Computed values

Formula	Symmetry	System	expt.	Functional	Remark	V/N [Å3/atom]
TiWGe2	No. 99	-	-	DFT-PBE	-	15.8
SrZn2Sb2	No. 164	-	volume 27.06 Å³/atom (diffraction)	PET-OMAD-S (machine-learned potential)	-	26.3
RbO3Cl	No. 160	-	volume 17.51 Å³/atom (diffraction)	MACE-MPA-0 (machine-learned potential)	doubtful: it relaxed to a cell whose proportions differ from the given one's by over 8%	19.9
rock-salt ScN	No. 225	-	volume 10.94 Å³/atom (diffraction)	DFT (LDA)	-	10.9
Li4Cl3F	No. 221	-	-	DFT-PBEsol	-	14.5
HfVNbN3	No. 107	-	-	DFT-r2SCAN	not the ground state; doubtful	10.5
Cu	-	-	volume 11.81 Å³/atom (diffraction)	DFT-PBEsol	-	11.3
zinc-blende BP	F-43m	+0.8% uniaxial strain along [001]	unstrained BP (F-43m): volume 11.68 Å³/atom (diffraction)	DFT-PBEsol	-	11.6